First-principles data

## Sc2CoAs [Amm2], (010) plane strained biaxially by +1.2%
DFT (PBEsol) results
density of states within about 0.2 eV of the Fermi energy: 0.640 states/eV per atom
average Fermi velocity: 2.019 10⁵ m/s
strain energy E_s: 2.244 meV/atom
mean biaxial stress (tension positive): 2.075 GPa

## CTe2 (carbon ditelluride) [P63/mmc]
rVV10 results
density of states within about 0.2 eV of the Fermi energy: 0.578 states/eV per atom
total energy with respect to the Ibam structure: 379.8 meV/atom

## Ni2Ge (dinickel germanide) [P-62m], (0001) plane strained biaxially by +1%
SG4 results
density of states within about 0.2 eV of the Fermi energy: 0.410 states/eV per atom

## double perovskite Ba2FeMoO6 [Fm-3m]
WC results
density of states within about 0.2 eV of the Fermi energy: 0.188 states/eV per atom
near-E_F spin polarization: -99.99 %
maximum spin magnetic moment on a single atom: 3.677 Bohr magnetons
measured: ordered moment 4.1 μB (for Fe, 10 K, neutron powder diffraction)

## Y4InS3 [I4/mmm]
HSE06 hybrid DFT results
density of states within about 0.2 eV of the Fermi energy: 0.227 states/eV per atom
G_VRH: 49.17 GPa
Young's modulus (Voigt–Reuss–Hill average): 122.1 GPa
C11: 186.9 GPa
C12: 24.22 GPa
C13: 22.72 GPa

## ScV2Al4 [I4/mmm], external pressure of 8 GPa
DFT (PBEsol) results
density of states within about 0.2 eV of the Fermi energy: 0.512 states/eV per atom

## Pd6CuAu [P2/m]
N12 results
remark: doubtful: the average over energy may be far from the value at the Fermi level itself, and can even change the other way
density of states within about 0.2 eV of the Fermi energy: 1.494 states/eV per atom

## CoCuAs [P4/nmm]
r²SCAN+SOC results
density of states within about 0.2 eV of the Fermi energy: 0.577 states/eV per atom
maximum spin magnetic moment on a single atom: 0.642 Bohr magnetons
maximum absolute m_orb over all atomic sites: 0.007 Bohr magnetons

## Sn5C4O [R-3m]
HISS results
density of states within about 0.2 eV of the Fermi energy: 0.157 states/eV per atom

## Nb3Mn2Pd [P4/mmm]
r2SCAN meta-GGA results
density of states within about 0.2 eV of the Fermi energy: 0.497 states/eV per atom

## MgPt2 [Fd-3m]
LAK results
density of states within about 0.2 eV of the Fermi energy: 0.631 states/eV per atom

## AlAg3Cu4 [Pmm2], on the lattice of NiAg3Cu4
DFT (PBEsol) results
density of states within about 0.2 eV of the Fermi energy: 0.274 states/eV per atom

## PbSi3 [P-4m2]
r²SCAN+SOC results
density of states within about 0.2 eV of the Fermi energy: 0.042 states/eV per atom

## ScPtAuCu [Pmmm], (001) plane strained biaxially by +2.25%
HSE12s results
density of states within about 0.2 eV of the Fermi energy: 0.417 states/eV per atom
average Fermi velocity: 5.985 10⁵ m/s

## TaRh3B [Pm-3m]
r2SCAN meta-GGA results
density of states within about 0.2 eV of the Fermi energy: 1.282 states/eV per atom
G_VRH: 35.70 GPa
Young's modulus (Voigt–Reuss–Hill average): 102.5 GPa
C11: 415.7 GPa
C12: 186.8 GPa
C44: 11.86 GPa

## ZnTiGa2 [P4/mmm], same cell size and shape as MgTiGa2
r2SCAN meta-GGA results
density of states within about 0.2 eV of the Fermi energy: 0.298 states/eV per atom
average Fermi velocity: 6.712 10⁵ m/s
G_VRH: 52.74 GPa
Young's modulus (Voigt–Reuss–Hill average): 128.7 GPa
C11: 150.6 GPa
C12: 29.83 GPa

## Pt2NiRu3 [R3m], same cell size and shape as Pt2NiAl3
r2SCAN meta-GGA results
density of states within about 0.2 eV of the Fermi energy: 1.130 states/eV per atom

## CoReS4 [Cmmm]
MGGAC results
density of states within about 0.2 eV of the Fermi energy: 0.723 states/eV per atom

## HfGe2 [Cmcm], +2% uniaxial strain along [001], other dimensions held
r2SCAN meta-GGA results
density of states within about 0.2 eV of the Fermi energy: 0.278 states/eV per atom
strain energy E_s: 5.056 meV/atom
uniaxial tensile stress (negative in compression): 4.549 GPa

## LaLu5IrSe2 [Amm2], on the lattice of LaLu5IrTe2
DFT (PBEsol) results
density of states within about 0.2 eV of the Fermi energy: 0.788 states/eV per atom

## Mg3NbAu4 [P4/mmm], (001) plane strained biaxially by +1%
WC results
remark: doubtful: the k-mesh, or the interpolation on it, may be too coarse
density of states within about 0.2 eV of the Fermi energy: 0.418 states/eV per atom

## 1T-titanium ditelluride [P-3m1], (11-20) plane strained biaxially by -2%
optB88-vdW results
density of states within about 0.2 eV of the Fermi energy: 0.492 states/eV per atom
average Fermi velocity: 3.720 10⁵ m/s
strain energy E_s: 5.201 meV/atom
mean biaxial stress (tension positive): -1.623 GPa

## Ti8Pt [I4/mmm]
DFT (PBEsol) results
density of states within about 0.2 eV of the Fermi energy: 1.671 states/eV per atom

## Au6In2Ge [C2/m]
HSE06 hybrid DFT results
density of states within about 0.2 eV of the Fermi energy: 0.262 states/eV per atom